As2 Cu1 Ga3 Se2 (P-4m2) | HSE06 | mean atomic volume 22.6 Å³ per atom
In1 Pd1 Ti6 (Pm-3), at a pressure of 1.5 GPa | HISS | average DOS within approximately ±0.2 eV of the Fermi level 0.545 states/eV per atom
S2 Sb1 Sc1 (C2/c) | HSE06 | calculated energy gap 0.00 eV
wurtzite CdTe (P63mc), (10-10) in-plane biaxial strain of +0.8% | r2SCAN | harmonic average of the effective mass of holes over crystal directions 0.251 m0 | strain energy per atom 0.681 meV per atom | average in-plane normal stress (+ tensile, − compressive) 0.491 GPa [expt.: unstrained CdTe (F-43m): hole mass = 0.72 mₑ (of the heavy hole)]